Compound, Space group, Case, Theory, Remark, Result, measured
tetragonal HgSeSnTe, I-4m2, -, MACE-MPA-0 (machine-learned potential), without LO-TO splitting, highest-frequency Γ mode without LO–TO splitting 107 1/cm, -
monoclinic Be4HgSeTe4, Cm, under 4.5 GPa, DFT-HSE06, -, average volume per atom 21.8 Å^3/atom, -
tetragonal As2CoNiY, P4/nmm, -, SOGGA, -, enthalpy of formation -0.87 eV atom⁻¹, -
Ru9Pt, P-6m2, -, GFN1-xTB (tight binding), -, second-order elastic constant C44 34.44 GPa; Poisson's ratio (Hill) 0.324; polycrystalline longitudinal elastic wave velocity vl 4.785 km/s; polycrystalline shear wave velocity 2.441 km/s; Debye temperature from elastic wave velocities 333.4 K, -
rhombohedral F6NiRu, R-3, -, AM05, -, magnetic moment per atom 0.50 μ_B/atom, -
trigonal AsAu4Bi2PSr4, P3m1, -, DFT-r2SCAN, -, lattice parameter a 4.662 angstrom; lattice parameter c 17.33 angstrom; ρ 8.464 g/cc; mean distance to the closest neighbouring atom 2.920 angstrom, -
trigonal Al2MoTi3, P-3m1, -, EAM (force field), -, average volume per atom 17.7 Å^3/atom, -
cubic La2SbSe, Fd-3m, -, DFT-HSE06, -, electronic density of states near the Fermi level (within about 0.4 eV) 0.334 states/eV per atom, -
orthorhombic Co5CuTi6, Cmmm, biaxially strained by -1% in the (100) plane, DFT-r2SCAN, -, calculated band gap Eg 0.00 eV, -
rhombohedral Ge4Ni2Pt, R-3m, biaxially strained by +1.2% in the (0001) plane, DFT-HSE06, -, average volume per atom 15.4 Å^3/atom, -
orthorhombic Cl2F2Ru, Cmmm, at the lattice parameters of RuF2Br2, DFT-HSE06, -, calculated band gap Eg 2.71 eV, -
PbS, R3m, -, WC, -, effective mass of electrons 0.71 mₑ, "PbS (Fm-3m): electron mass = 0.16 m_e (300 K, n-type, 1-17e17 cm-3, apparent Faraday mass assuming spherical energy surfaces, Faraday rotation)"
trigonal AuPd9Sn2, P-3m1, at the lattice parameters of Ni9AuSn2, DFT-r2SCAN, -, electronic density of states near the Fermi level (within about 0.4 eV) 0.345 states/eV per atom, -
monoclinic Al4As8Ga3In, C2, under 1.5 GPa, DFT-HSE06, -, calculated band gap Eg 1.74 eV, -
hexagonal ScTe, P6_3/mmc, biaxially strained by +1% in the (0001) plane, MACE-MPA-0 (machine-learned potential), -, strain-induced change in total energy 0.970 meV/atom; average in-plane stress (σxx + σyy)/2 (tensile > 0) 0.608 GPa, -
monoclinic Ag6AlSn3, Cm, -, PET-OMAD-S (machine-learned potential), without LO-TO splitting, highest-frequency Γ mode without LO–TO splitting 239 1/cm, -
Sr4Mg4Ga3Sn, Pm, -, DFT (LDA), -, calculated band gap Eg 0.00 eV, -
monoclinic FOP, P2_1, "+3.6% strain along the [001] axis, no transverse cell relaxation", revM06, -, calculated band gap Eg 7.24 eV, -
rhombohedral KS2Zr, R-3m, -, DFT-PBEsol, -, enthalpy of formation -1.59 eV atom⁻¹, -
tetragonal NiP2U, P4/nmm, biaxially strained by +1.5% in the (001) plane, DFT-PBEsol, -, average volume per atom 15.5 Å^3/atom, -
rhombohedral CdS2Se3Zn4, R3m, -, Stillinger-Weber (force field), -, bulk elastic modulus 71 GPa, -
tetragonal Co3MnNi12, P4/mmm, -, DFT-r2SCAN, doubtful: the cell isn't fully relaxed, electronic density of states near the Fermi level (within about 0.4 eV) 0.930 states/eV per atom; spin polarization near the Fermi level -69.09 %; largest atomic spin magnetic moment 3.656 μB, -
trigonal Fe8NiPt, P3m1, -, EAM (force field), -, lowest q = 0 optical phonon frequency ν_opt (minus sign if imaginary) 27.61 1/cm, -
orthorhombic AlAu4GaLa2Zn2, C222, "[100], [010] shear strain component = +3.6%", DFT-HSE06, -, strain-induced change in total energy 2.721 meV/atom; shear component of the stress tensor 1.117 GPa, -
orthorhombic Ga3InP2Sb2, Cmm2, "+3% strain along the [100] axis, no transverse cell relaxation", DFT-r2SCAN, -, strain-induced change in total energy 7.661 meV/atom; stress along the uniaxial loading direction (positive for tension) 3.194 GPa, -
1T-Li2NiO2, -, parallel spins, SOGGA, -, average volume per atom 8.2 Å^3/atom, Li2NiO2 (Immm): volume = 9.39 Å³/atom (diffraction)
tetragonal C2MnSc, P4/nmm, -, DFT-PBEsol, -, polycrystalline shear wave velocity 4.195 km/s; Debye temperature from elastic wave velocities 647.0 K, -
tetragonal Ge7Si, P-4m2, -, GFN1-xTB (tight binding), doubtful: the gap is so narrow that the bands may be crossed or inverted, calculated band gap Eg 0.06 eV, -
tetragonal FeMn3Pt4, I4/mmm, -, DFT-r2SCAN, not the ground state, polycrystalline shear wave velocity 2.330 km/s; Debye temperature from elastic wave velocities 316.4 K, -
triclinic C4H5N3O2, P1, under 4.5 GPa, r²SCAN+D3(BJ), -, lattice parameter a 3.453 angstrom; cell parameter along the b axis 5.379 angstrom; lattice parameter c 6.075 angstrom; ρ 1.927 g/cc; mean distance to the closest neighbouring atom 1.168 angstrom; distance from hydrogen to the closest atom in its first coordination shell 1.075 angstrom, "C4H5N3O2 (P1): a = 3.898, b = 5.723, c = 6.267 Å (single crystal, 104.8 K, single-crystal X-ray diffraction, on the paper's own axes)"
cubic CoTa7, Im-3m, at the lattice parameters of V7Co, DFT-r2SCAN, -, electronic density of states near the Fermi level (within about 0.2 eV) 0.590 states/eV per atom; spin polarization near the Fermi level 6.40 %; largest atomic spin magnetic moment 0.496 μB, -
orthorhombic BaO8Sr3, Fmmm, -, DFT-HSE06, -, calculated smallest direct gap 4.186 eV, -